h-boron nitride (space group #194) by DFT (LDA) -> incompressibility 138 GPa; vs experiment: bulk modulus 36.5 GPa (hexagonal)
B2 CuZr by DFT (LDA) -> near-Fermi-level density of states (DOS, window half-width ≈ 0.2 eV) 1.279 states/eV per atom, avg. Fermi velocity vF 3.242 10⁵ m/s
Fe1 O3 Zr1 (space group #148) by DFT-PBEsol (remark: not the ground state) -> magnetic moment 0.00 μ_B/atom
N1 Zr3 (space group #167), -2.25% biaxial strain in the (0001) plane, other dimensions held by PBE+rVV10L -> density of states at the Fermi energy 0.839 states/eV per atom
Ni2GeSi (space group Pmn21), -2% biaxial strain in the (010) plane by vdW-DF-C09 -> near-Fermi-level density of states (DOS, window half-width ≈ 0.2 eV) 0.293 states/eV per atom, elastic strain energy 6.252 meV atom⁻¹, average in-plane stress (tensile positive) -3.775 GPa
rutile stannic oxide (space group #136), at 4.5 GPa by PET-MAD-S 1.6 (machine-learned potential) -> V/N 11.8 A^3/atom; vs experiment: SnO2 (P42/mnm) at ambient pressure: volume 11.92 Å³/atom (diffraction)
aluminum thiophosphate (AlPS4) (space group #23), +0.8% biaxial strain in the (001) plane by r2SCAN+D3(BJ) -> min. optical phonon freq. at Γ (imag. as negative) 74.13 cm-1
Co3 Ir1 (space group #25), +3% biaxial strain in the (001) plane by SevenNet-0 (machine-learned potential) -> elastic strain energy 14.01 meV atom⁻¹, average in-plane stress (tensile positive) 6.190 GPa